Experiment gives HgS (F-43m) a highest zone-centre phonon of 177 cm⁻¹ (film, optical spectra). With LDA+SOC, we obtain for beta-HgS in F-43m (+2% biaxial strain in the (001) plane) (remark: without LO-TO splitting) a highest phonon wavenumber at q = 0 (without LO–TO splitting) of 185 cm-1. Calculations on hcp Ru in P63/mmc (+2% uniaxial strain along [1-100]) with PET-MAD-S 1.6 (machine-learned potential) (remark: without LO-TO splitting) yield a highest phonon wavenumber at q = 0 (without LO–TO splitting) of 228 cm-1. In experiments on unstrained Cu2O (cuprite, Pn-3m), the highest zone-centre phonon is 605 cm⁻¹ (single crystal, infrared reflectance with Kramers-Kronig transformation). Calculations on cuprite (cuprous oxide) (+2% (110) biaxial strain) with r2SCAN (remark: without LO-TO splitting) yield a highest phonon wavenumber at q = 0 (without LO–TO splitting) of 647 cm-1. Calculations on TiLi2K2Se4 in C222 with SevenNet-0 (machine-learned potential) (remark: without LO-TO splitting) yield a highest phonon wavenumber at q = 0 (without LO–TO splitting) of 393 cm-1.